Q: What does r2SCAN give for B2 RbI (+2% biaxial strain in the (001) plane)?
A: The calculated bandgap is 3.96 eV.
In experiments on unstrained RbI (rocksalt, Fm-3m), the band gap is 6.0 eV (80 K, direct, Γ15(3/2)-Γ1 interband threshold, optical absorption).

Task: estimate the PBE result for MoHf2C3 (P63mc).
Answer: calculated bandgap 0.00 eV

Task: estimate the HSE06 result for rhombohedral sodium bismuth titanium oxide NaBiTi2O6 (R3, No. 146) (+1.6% uniaxial strain along [0001], other dimensions held).
Answer: calculated bandgap 4.12 eV
Measurements on unstrained Na0.5Bi0.5TiO3 (alloy, R3c) find an optical gap of 3.03 eV (ceramic, direct-gap Tauc extrapolation, UV-visible Tauc plot).

Task: estimate the GW (G0W0@PBE) result for trigonal WMoSe2Te2 (P3m1, No. 156) (-1.5% uniaxial strain along [11-20]).
Answer: calculated bandgap 0.95 eV

Q: What does PBEsol give for tetragonal lead hafnium titanium oxide Pb2HfTiO6 (P4/mmm, No. 123) (at 15 GPa)?
A: The calculated bandgap is 1.57 eV.

Q: What does optB88-vdW give for Zn4SSe3 (R3m)?
A: The calculated bandgap is 1.31 eV.

Task: estimate the PBEsol result for rock-salt AgCl (Fm-3m).
Answer: calculated bandgap 0.73 eV
Experimentally, it has a band gap of 3.2 eV (indirect).

Q: What does HSE06+D3(BJ) give for cubic lithium oxide Li2O (Fm-3m, No. 225) (+3.6% biaxial strain in the (110) plane)?
A: The calculated bandgap is 6.41 eV.
Experimentally, unstrained Li2O (Fm-3m) has a band gap of 8.0 eV.

Q: What does r2SCAN give for hexagonal calcium copper phosphide CaCuP (P6_3/mmc, No. 194) (+1.5% uniaxial strain along [0001])?
A: The calculated bandgap is 0.00 eV.
Measurements on CaCuP (hexagonal, planar Cu-P sheets, P63/mmc) find an optical gap of 2.5 eV (film, optical transmission and reflection).

Q: What does HSE06 give for tetragonal GaBP2 (P-4m2, No. 115)?
A: The calculated bandgap is 1.19 eV.

Task: estimate the PBE result for trigonal lanthanum yttrium oxide LaYO3 (P3m1, No. 156) (+1% biaxial strain in the (0001) plane).
Answer: calculated bandgap 3.98 eV

Task: estimate the AM05 result for monoclinic cobalt platinum silicide CoPt3Si4 (Pm, No. 6) (+0.5% biaxial strain in the (001) plane).
Answer: calculated bandgap 0.00 eV

Task: estimate the PBE result for monoclinic tantalum vanadium oxide TaVO5 (Pm, No. 6) (on the lattice of TaNbO5).
Answer: calculated bandgap 0.54 eV

Task: estimate the HSE06@PBE result for rhombohedral potassium platinum sulfide KPt2S3 (R-3m, No. 166).
Answer: calculated bandgap 2.12 eV

Q: What does PBEsol give for FeNiP2Br2 (Pm) (-3.6% biaxial strain in the (001) plane)?
A: The calculated bandgap is 0.00 eV.

Q: What does HSE06@PBE give for tetragonal strontium calcium hafnium oxide SrCaHf2O6 (P4/mmm, No. 123) (at 6 GPa)?
A: The calculated bandgap is 5.59 eV.